DFT results

## rutile MgF2 (space group P42/mnm), Au substituting for Mg, under +1.5% of biaxial strain in the (001) plane, 1 in 8
HSE06@PBE results
calculated gap between filled and empty levels: 2.580 eV
net spin moment of the cell: 1 μB
largest spin moment on one atom: 0.652 μB

## IrO2 (space group P42/mnm), (001) surface, 7.9 Å film
PBEsol results
mean distance to the nearest neighbour: 1.924 Å
distance between the film's outermost nuclei: 6.344 Å
shortest distance between two atoms: 1.891 Å

## barium strontium silicide BaSr3Si8 (space group #155)
PBE+D3 results
remark: doubtful: it includes the strain energy of another functional's geometry
energy of mixing from BaSi2 and SrSi2 in the P4332 structure: 2.11 meV/atom

## cadmium zinc sulfide Cd5ZnS6 (space group #156)
mBJ results
calculated widest gap near the Fermi level: 2.727 eV
calculated gap between filled and empty levels: 2.727 eV

## (110) intermetallic MgNi2Ga surface (space group #225), 8.3 Å thick
r²SCAN results
mean distance to the nearest neighbour: 2.483 Å
distance between the film's outermost nuclei: 6.857 Å
shortest distance between two atoms: 2.439 Å

## Cd1 Ge1 O6 Sn1 Zn1 (space group #146)
PBE results
bulk modulus: 36 GPa

## NiCuSe2S2 (space group P2/m), (110) surface, 5.8 Å film
PBE results
density of states within about 0.2 eV of the Fermi level: 0.588 states/eV per atom

## magnesium monoxide (MgO) (space group #223), (001) face, 6.6 Å thick
HSEsol results
ionization potential: 5.13 eV
observed: MgO (Fm-3m): ionisation energy 9.1 eV (UPS)

## tantalum aluminum carbide Ta3AlC2 (space group #194), neutral Ta vacancy defect (3-fold site), 48-atom cell, chemical potentials of the pure elements
SevenNet-l3i5 (machine-learned potential) results
formation energy: 3.13 eV

## NiSi, (001) film, about 8 Å thick, with Ti for the outermost Ni
PBEsol results
calculated band gap: 0.00 eV

## cesium barium antimonide CsBaSb4 (space group #6), neutral Ba vacancy defect, 36 atoms per supercell
LDA results
density of states within about 0.4 eV of the Fermi level: 0.412 states/eV per atom

## gallium aluminum arsenide GaAl4As5 (space group #44), (100) face, 6.0 Å thick
CHGNet 0.3.0+D3(BJ) (machine-learned potential) results
surface energy: 0.68 J/m²

## Ge1 Si2 (space group #156), P replacing Si (next to 4 Si), site fraction 1/16
PBEsol results
remark: doubtful: the moment doesn't fit the electron count, so bands are partly filled on this k-mesh
net spin moment of the cell: 0.556 μB
largest spin moment on one atom: 0.035 μB

## (110) chalcopyrite copper aluminium disulphide surface (space group #122), 7.6 Å thick
MACE-MPA-0 (machine-learned potential) results
surface energy: 0.51 J/m²

## calcium hydride chloride (CaHCl) (space group #194)
PBE results
formation energy: -1.45 eV per atom
observed: CaHCl (P4/nmm): formation enthalpy -504.2 kJ/mol (at 298 K)

## (110) intermetallic CoAgAl2 surface (space group #123), 4.1 Å thick
PBE results
work function: 4.46 eV

## scandium indium nitride ScInN2 (space group #156), (11-20) face, 5.3 Å thick
r2SCAN+D3(BJ)-ATM results
ionization potential: 4.54 eV

## (010) Al1 As2 In2 P1 surface (space group #44), 6.2 Å thick
HSE06@PBE results
electron affinity: 4.24 eV

## cadmium zinc selenide Cd3ZnSe4 (space group #8), (010) face, 8.4 Å thick
PBEsol results
electron affinity: 4.20 eV

## hafnium tritelluride (HfTe3) (space group #11)
PBE+D3(BJ) results
volume: 27.7 Å³ per atom

## cesium rubidium platinum chloride CsRbPtCl6 (space group #216), (110) face, 7.4 Å thick
PBE results
calculated band gap: 2.15 eV

## Nb1 S3 Se1 W1 (space group #156), neutral Se on the W site, 24 atoms per supercell
GFN1-xTB (tight binding) results
density of states within about 0.4 eV of the Fermi level: 0.639 states/eV per atom

## Sn2Ge2SSe3 (space group Pm)
rVV10 results
lattice constant a: 9.022 Å
lattice constant b: 4.047 Å
lattice constant c: 11.49 Å
β of the conventional cell: 90.03 °

## rutile-type ruthenia
r²SCAN results
density of states within about 0.4 eV of the Fermi level: 0.574 states/eV per atom